First-principles data

Task: estimate the r²SCAN result for ordered Hf<sub>0.5</sub>Zr<sub>0.5</sub>C [I4<sub>1</sub>/amd].
Answer: mean atomic volume 12.8 Å³ per atom

Q: What does r²SCAN give for MoGaGe [P6<sub>1</sub>22]?
A: The theoretical density is 8.78 g cm⁻³, the decomposition energy (negative if stable) is 35 meV per atom, the cohesive energy (E<sub>coh</sub>) is 4.25 eV per atom and the density of states at the Fermi level is 0.64 per eV per atom.

Task: estimate the G0W0 from r²SCAN (with r²SCAN's spin-orbit coupling added) result for WAs<sub>2</sub>Te<sub>2</sub> [P3m1].
Answer: computed lowest direct G₀W₀ quasiparticle gap including SOC 0.98 eV and computed energy of the minimum direct gap above E<sub>g</sub> in G₀W₀ with SO coupling 0.00 eV

Q: What does r²SCAN give for Ti4Ta2PtAu3C4 [R-3m]?
A: The bulk modulus B<sub>0</sub> is 194 GPa.

Q: What does r²SCAN give for Nb<sub>2</sub>Sn<sub>2</sub>C [P6<sub>3</sub>/mmc]?
A: The mean atomic volume is 18.0 Å³ per atom.

Task: estimate the r²SCAN result for Cd<sub>2</sub>ZnBeSe<sub>4</sub> [Pmn2<sub>1</sub>].
Answer: mean atomic volume 23.9 Å³ per atom

Task: estimate the r²SCAN+rVV10 result for Ag<sub>2</sub>In<sub>2</sub>GeSe<sub>6</sub>(110) [Cc].
Answer: surface energy 0.37 J m-2

Q: What does an estimate of Ce³⁺'s light (r²SCAN+U ΔSCF and a learned potential's force constants) give for ordered LiSr<sub>0.75</sub>Ca<sub>0.25</sub>Ga<sub>0.75</sub>Al<sub>0.25</sub>N<sub>2</sub> [Pm]?
A: The estimated Ce³⁺ Stokes shift is 0.27 eV and the predicted full width at half maximum of each of the two Ce³⁺ emission sub-bands at 300 K is 216 meV.

Q: What does r²SCAN give for ordered Ba<sub>0.25</sub>Ca<sub>1.75</sub>NBr(01-15) [R3m] (remark: may be polar)?
A: The surface energy is 0.52 J m-2.

Task: estimate the r²SCAN+rVV10 result for MgBeSi<sub>2</sub>N<sub>4</sub> [Pc].
Answer: theoretical density 3.20 g cm⁻³, decomposition energy (negative if stable) 43 meV per atom and cohesive energy (E<sub>coh</sub>) 5.71 eV per atom

Q: What does r²SCAN+rVV10 give for CsScTe2 [P-3m1]?
A: The computed band gap is 1.11 eV.

Task: estimate the r²SCAN result for Sc3Ta2Pb2B8 [Pmmm].
Answer: mean atomic volume 13.0 Å³ per atom